DFT results

Compound, Symmetry, Case, Theory, Average volume per atom [Å3/atom], experiment
HfWO5, Pm, +1% biaxial strain in the (100) plane, PET-OMat-S (machine-learned potential), 14.5, -
BeAl, P-6m2, at 8 GPa, SevenNet-0 (machine-learned potential), 12.0, -
ScYAl2O6, P-3m1, -, DFT (PBEsol), 11.0, -
D022 NbGa3, -, at 10 GPa, MACE-MPA-0 (machine-learned potential), 14.8, "NbGa3 (I4/mmm) at ambient pressure: volume 15.65 Å³/atom (293 K, diffraction)"
defect chalcopyrite HgGa2Se4, -, -, r2SCAN meta-GGA, 26.2, -
HgZnTe2, P3m1, -, Stillinger-Weber (force field), 30.9, -
Nb2CN, Pmm2, +2% biaxial strain in the (100) plane, DFT (PBE), 11.6, -
GeSi9, I-4, -, DFT-LDA, 19.8, -
orthorhombic MgSiN2, -, -0.8% biaxial strain in the (001) plane, DFT (PBE), 10.7, -
W2Se3S, Cm, +2.4% biaxial strain in the (001) plane, r2SCAN+D3(BJ), 20.7, -
InGaSbAs, I212121, -, SevenNet-0 (machine-learned potential), 29.8, -
TiS, P-6m2, +2% uniaxial strain along [0001], r2SCAN meta-GGA, 15.0, unstrained TiS (R-3m): volume 14.86 Å³/atom (diffraction)
CdHgZnS3, P3m1, +2% biaxial strain in the (0001) plane, r2SCAN meta-GGA, 24.1, -
L10 NiFe, P4/mmm, +1% biaxial strain in the (001) plane, DFT (PBE), 11.5, unstrained NiFe (P4/mmm): volume 11.49 Å³/atom (diffraction)
GeZrO4, P-4m2, -, SevenNet-l3i5 (machine-learned potential), 11.2, GeZrO4 (I41/a): volume 10.41 Å³/atom (diffraction)
SnF2, P4_12_12, started as P41212, DFT (PBE), 19.4, SnF2 (P212121): volume 18.11 Å³/atom (diffraction)
Ge3C, P-3m1, -, DFT (PBE), 17.9, -
Y2PTe2S, P-3m1, at 2 GPa, PET-OMat-S (machine-learned potential), 24.0, -
Ti8BiO7, Cmmm, -1.2% biaxial strain in the (001) plane, MACE-MPA-0 (machine-learned potential), 12.5, -
HfZrC2, R-3m, +2% biaxial strain in the (0001) plane, PET-MAD-S 1.6 (machine-learned potential), 13.2, -
ScFeRh, Imma, +1.5% biaxial strain in the (001) plane, PET-OMat-S (machine-learned potential), 15.7, -
SrCaNb2O6, Fm-3m, -, DFT (PBEsol), 12.8, -
W4S7Se, P3m1, +0.8% uniaxial strain along [1-100], PET-OMat-S+D3(BJ) (machine-learned potential), 18.0, -
Al2InGa3N6, P31m, -, DFT (PBEsol), 11.6, -